crystal; symmetry; system; method; computed band gap [eV]; expt.
CdBe₄Te₅; I4̄, no. 82; -; G0W0 with spin-orbit coupling; 3.0; -
BaLu₂Hf₄S₁₂; P1̄, no. 2; -; DD-RSH-CAM with spin-orbit coupling; 2.9; -
Cd₃₁CmPTe₂₃S₈; Cm, no. 8; -; HSE06 hybrid DFT; 1.5; -
Ca₇MgMn₁₅BeP₁₆; P1, no. 1; -; HSE06 hybrid DFT; 1.3; -
Ir₃GeSi₂; Pnma, no. 62; -; r2SCAN meta-GGA; 0.0; -
cadmium chloride; R3̄m, no. 166; -; evGW0; 6.2; band gap = 6.4 eV (single crystal, near-normal-incidence reflectance)
CdZn₃O₄; P6₃mc, no. 186; -; HSE06 hybrid DFT; 2.0; CdZn3O4 (alloy, P63mc): band gap = 2.46 eV (film, near-band-edge luminescence)
Sc₂Rh; I4/mmm, no. 139; -; r2SCAN meta-GGA; 0.0; -
Sr5V3O13; P-3; no spin; r²SCAN+U; 2.5; -
lead dioxide; P3̄m1, no. 164; -; HSE06 hybrid DFT; 1.4; PbO2 (β, P42/mnm): optical gap = 1.7 eV
MgTiTeO₆; P321, no. 150; -; HSE06 hybrid DFT; 4.2; -
Na₂NbF₆; P3̄1m, no. 162; -; HSE06 hybrid DFT; 2.4; -
Ra3TeO6; P-1; -; HSE06 hybrid DFT; 4.5; -
β-lithium nitride; -; -; HSE06 hybrid DFT; 2.3; Li3N (P6/mmm): band gap = 2.2 eV (300 K)
Ag₇ZnMnGa₇O₈S₈; P1, no. 1; -; r2SCAN meta-GGA; 1.1; -
InGa3Te4; P3; -; r²SCAN+rVV10; 1.1; -
TlZn₈Te₆Se₃; P1, no. 1; start: r²SCAN; GW (G0W0 from r²SCAN); 1.0; -
K2PbTi2O6; I4/mmm; -; DD-r²SCANH with spin-orbit coupling; 3.8; -
Cr22VReO72; Pm; -; HSE06 hybrid DFT; 2.0; -
GeAs₂O₇; R3̄c, no. 167; -; r²SCAN+rVV10; 3.7; -
TlIn₄Al₅F₃₀; P1̄, no. 2; -; HSE06 hybrid DFT; 6.0; -
VSi₂O₆; P1̄, no. 2; -; r²SCAN+U; 1.8; -
Mn₄Co₄Ni₄GeSi₃; Cmmm, no. 65; -; r2SCAN meta-GGA; 0.0; -
Mg₂Te₃O₈; C2/c, no. 15; -; r2SCAN meta-GGA; 3.9; -